r2SCAN+D4 run on AuI2 [C2/m] finished: formation energy from the elements = 0.0 eV/atom
DFT-PBE run on LiEu4B3N6 [Im-3m] finished: formation energy from the elements = -1.1 eV/atom
r2SCAN+rVV10 run on rhombohedral Fr2Ac3SbPo4 [R-3m, No. 166] finished: formation energy from the elements = -1.5 eV/atom
r2SCAN+rVV10 run on trigonal Al5S2Cl [P3m1, No. 156] finished: formation energy from the elements = -0.4 eV/atom
hybrid DFT (HSE06) run on tetragonal NaLaO2 [I41/amd, No. 141] finished: formation energy from the elements = -2.7 eV/atom
hybrid DFT (HSE06) run on hexagonal FeInO3 finished: formation energy from the elements = -1.7 eV/atom
r2SCAN+rVV10 run on monoclinic Nb3TeSe2Cl3 [Cm, No. 8] finished: formation energy from the elements = -1.2 eV/atom
DFT (r2SCAN) run on Ag3VO4 [R3m] finished: formation energy from the elements = -1.2 eV/atom
DFT (r2SCAN) run on cubic (NH4)2NaAlF6 [Fm-3m, No. 225] finished: formation energy from the elements = -1.8 eV/atom
r2SCAN+rVV10 run on TlAgHgTe2 [Cmc21] finished: formation energy from the elements = -0.2 eV/atom
DFT-PBE run on hexagonal MgWO4 [P63mc, No. 186] finished: formation energy from the elements = -2.4 eV/atom [experiment: MgWO4 (monoclinic, P2/c): formation enthalpy -1535 kJ/mol (298 K)]
r2SCAN+rVV10 run on hexagonal CsCaCl3 [P63/mmc, No. 194] finished: formation energy from the elements = -2.7 eV/atom
r2SCAN+rVV10 run on monoclinic Zn2P2S6 [C2/m, No. 12] finished: formation energy from the elements = -0.5 eV/atom
DFT (r2SCAN) run on tetragonal Y7Ni2B4C7 [I4/mmm, No. 139] finished: formation energy from the elements = -0.6 eV/atom
DFT-PBE run on hexagonal ZrBeB [P-6m2, No. 187] finished: formation energy from the elements = -0.6 eV/atom
DFT (r2SCAN) run on triclinic K2MgMo2O8·2H2O [P-1, No. 2] finished: formation energy from the elements = -2.0 eV/atom
DFT (r2SCAN) run on OsPt4InSi [P4/mmm] finished: formation energy from the elements = -0.2 eV/atom
hybrid DFT (HSE06) run on orthorhombic Ba2YO2(AsO4) [Amm2, No. 38] finished: formation energy from the elements = -2.6 eV/atom
r2SCAN+rVV10 run on Hf2Zr3P2Te4 [R-3m] finished: formation energy from the elements = -1.2 eV/atom
DFT (r2SCAN) run on cubic MgNiRhGa [F-43m, No. 216] finished: formation energy from the elements = -0.5 eV/atom
DFT (r2SCAN) run on orthorhombic ZrTaB8 [Amm2, No. 38] finished: formation energy from the elements = -0.4 eV/atom
r2SCAN+U run on Li3Fe5O8 [P1] finished: formation energy from the elements = -1.8 eV/atom
DFT (r2SCAN) run on rhombohedral Mn2Ir4ZnGa [R-3m, No. 166] finished: formation energy from the elements = -0.4 eV/atom
hybrid DFT (HSE06) run on LaOF [P42/mmc] finished: formation energy from the elements = -3.9 eV/atom [experiment: LaOF (R-3m): formation enthalpy -1211 kJ/mol (powder, 298 K, oxide melt drop solution calorimetry)]